When Ag₂AuMnS₄ (space group I4̄2m) is calculated with SCAN+rVV10, the density of states N(E) averaged over approximately EF ± 0.2 eV is 0.488 states/eV per atom, the spin polarization around the Fermi energy is 50.67 % and the maximum spin magnetic moment on a single atom is 3.166 Bohr magnetons.
We ran PBEsol on Cl₂FLu (space group C2/c) and found that its enthalpy of formation is -2.85 eV atom⁻¹.
We ran r2SCAN on Pd₈Te (space group I4/mmm) and found that its lattice constant a is 8.318 angstrom, its c lattice constant is 4.052 angstrom, its density is 11.60 g/cc, its average nearest-neighbor distance is 2.760 angstrom, its d_min(Pd–first shell) is 2.757 angstrom and its longest Pd–neighbour distance in the first coordination sphere is 2.835 angstrom.
When vanadium monoselenide (space group P6̄m2) is calculated with BEEF-vdW, the density of states N(E) averaged over approximately EF ± 0.2 eV is 0.953 states/eV per atom and the Fermi-surface average of vF is 2.805 10⁵ m/s.
As measured, NaNO2 (Imm2) at ambient pressure has a volume of 13.00 Å³/atom (30 K, diffraction). When sodium nitrite (space group Imm2) (external pressure of 5 GPa) is calculated with PET-OMat-S (machine-learned potential), the mean atomic volume is 12.0 Å³/atom.
When Ti4Cr (space group I4/m) is calculated with HSE12s, the density of states N(E) averaged over approximately EF ± 0.2 eV is 0.746 states/eV per atom.
When Ca4TeSI2 (space group P2/m) is calculated with r2SCAN, the density of states N(E) averaged over approximately EF ± 0.2 eV is 0.441 states/eV per atom.
We ran PBEsol on ordered GaP₀.₈Sb₀.₂ (space group Imm2) and found that its enthalpy of formation is -0.32 eV atom⁻¹.
We ran PBEsol on cesium sodium indium chloride (space group Fm3̄m) and found that its mean atomic volume is 28.9 Å³/atom.
We ran r2SCAN on TiAgSn (space group F-43m) (on the lattice of ScAgSn) and found that its calculated bandgap energy is 0.00 eV.
When Y2CuNi (space group P4/mmm) is calculated with PBEsol (remark: doubtful), the Fermi-surface average of vF is 5.083 10⁵ m/s.
When AgBiSTe (space group R3m) is calculated with LMBJ, the harmonic mean of the directional hole effective masses is 0.310 m_0.
When BaNa₂O₄Pt (space group I4̄m2) is calculated with MACE-MPA-0 (machine-learned potential), the frequency of the lowest Γ-point optical mode (negative values denote imaginary frequencies) is -57.75 cm-1.
When Co2Fe3 (space group C2/m) is calculated with r2SCAN, the mean atomic volume is 11.4 Å³/atom.
When AgAl₂IO₃ (space group Cm) is calculated with WC (remark: doubtful: it includes the strain energy of another functional's geometry), the enthalpy of formation is -1.86 eV atom⁻¹.
In the lab, unstrained AlCu (C2/m) shows a volume of 14.03 Å³/atom (diffraction). When AlCu (space group P6/mmm) (+2.4% uniaxial strain along [1-100]) is calculated with HSEsol, the mean atomic volume is 14.9 Å³/atom.
We ran HSE06 on Nb2C (space group P-3m1) and found that its density of states N(E) averaged over approximately EF ± 0.4 eV is 0.268 states/eV per atom.
We ran PBEsol on B₃NP₂ (space group Imm2) (remark: doubtful) and found that its orientationally averaged electronic relative permittivity εr,∞ is 8.636 and its zero-frequency electronic refractive index (directional average) is 2.939.
When digallium pentatelluride (space group I4/m) is calculated with r2SCAN, the compression modulus is 19 GPa.
When CrTi₂ (space group Cmcm) (+2.4% uniaxial strain parallel to [010]) is calculated with HISS, the calculated bandgap energy is 0.00 eV.
We ran vdW-DF3-opt1 on ordered GeAs₀.₂₅P₀.₇₅ (space group I4mm) and found that its density of states N(E) averaged over approximately EF ± 0.2 eV is 0.241 states/eV per atom.
When wurtzite ZnTe (space group P63mc) (+0.75% biaxial strain in the (10-10) plane) is calculated with bond-order (force field), the E(ε) − E(0) is 0.861 meV/atom and the average of the two in-plane principal stresses (tension taken as positive) is 0.662 GPa.
We ran r2SCAN+D3(BJ) on Pt₄S₂Se₅Te (space group P3m1) (under biaxial strain of +1.5% in the (0001) plane, other dimensions fixed) and found that its frequency of the lowest Γ-point optical mode (negative values denote imaginary frequencies) is 18.98 cm-1.
We ran r2SCAN+D3(BJ) on As₃Ga₃InSb (space group Amm2) (external pressure of 1 GPa) and found that its calculated bandgap energy is 0.46 eV.
When Ba2AuP (space group Fm-3m) is calculated with WC, the harmonic mean of the directional hole effective masses is 0.243 m_0.
When TiRuAs (space group P-62m) is calculated with MS-PBEl, the density of states N(E) averaged over approximately EF ± 0.2 eV is 0.716 states/eV per atom.
We ran PET-OMAD-S (machine-learned potential) on La3Zr2N4 (space group P-3m1) (remark: without LO-TO splitting) and found that its highest optical phonon frequency at Γ is 496 cm-1.
We ran PBEsol on thallium hexafluoroantimonate (space group C2/m) (biaxially strained by +1% in the (001) plane) and found that its lattice constant a is 8.434 angstrom, its lattice constant b is 7.063 angstrom, its c lattice constant is 5.782 angstrom, its density is 4.639 g/cc, its average nearest-neighbor distance is 2.020 angstrom and its d_min(Sb–first shell) is 1.906 angstrom.
When yttrium tantalate (space group I4₁/amd) is calculated with PBEsol, the zero-frequency electronic refractive index (directional average) is 1.988 and the optical birefringence (extraordinary minus ordinary) is 0.136.
We ran r2SCAN on AlBP₂ (space group Pmn2₁) (+2.25% uniaxial strain parallel to [100]) and found that its E(ε) − E(0) is 4.937 meV/atom and its σ (uniaxial, tension positive) is 4.452 GPa.
We ran HSE06 on CsF₇LaLu (space group Amm2) and found that its calculated bandgap energy is 8.36 eV.
When L12 HfPt₃ is calculated with HSE06 (remark: without LO-TO splitting), the highest optical phonon frequency at Γ is 167 cm-1.